Calculated properties

According to HSE06, TlInP2 (P-4m2) has a theoretical band-gap energy of 0.43 eV.
At the r²SCAN+rVV10 level, SrCdGe (Pnma) shows a theoretical band-gap energy of 0.00 eV.
At the r2SCAN level, Tc2P (Pnma) shows a theoretical band-gap energy of 0.00 eV.
At the HSE06 level, Ca3Lu2Ge3O12 (Ia-3d) shows a theoretical band-gap energy of 5.16 eV.
At the HSE06 level, CuTaN2 (copper tantalum nitride) (Pna2_1) shows a theoretical band-gap energy of 2.51 eV. In experiments on CuTaN2 (R-3m), the optical gap is 1.5 eV (powder, diffuse reflectance).
At the HSEsol level, Cs3SnTe3 (C2/c) shows a theoretical band-gap energy of 1.91 eV.
At the r2SCAN level, Sr2Ni2GeP (Aem2) shows a theoretical band-gap energy of 0.00 eV.
According to r2SCAN, Cu15Al16S32 (P-4) (spin-restricted) has a theoretical band-gap energy of 0.00 eV.
At the r²SCANh level, K7BaPdTa7O24 (R3m) shows a theoretical band-gap energy of 2.04 eV.
At the optB86b-vdW level, SnGeSe2 (R3m) shows a theoretical band-gap energy of 0.26 eV.
According to r²SCAN+rVV10, NbXeF7 (P2_1/c) has a theoretical band-gap energy of 3.74 eV.
At the HSEsol level, BiAlTeO6 (P-31c) shows a theoretical band-gap energy of 3.87 eV.
At the HSE06 level, Rb4Na2Li2SrCa7I24 (P1) shows a theoretical band-gap energy of 4.98 eV.
At the HSE06 level, YGeTe3 (P-31m) shows a theoretical band-gap energy of 1.37 eV.
According to HSE06, K4MgCrMo2O12 (P-3) has a theoretical band-gap energy of 3.78 eV.
At the r2SCAN level, HfZr2CN2 (Immm) shows a theoretical band-gap energy of 0.00 eV.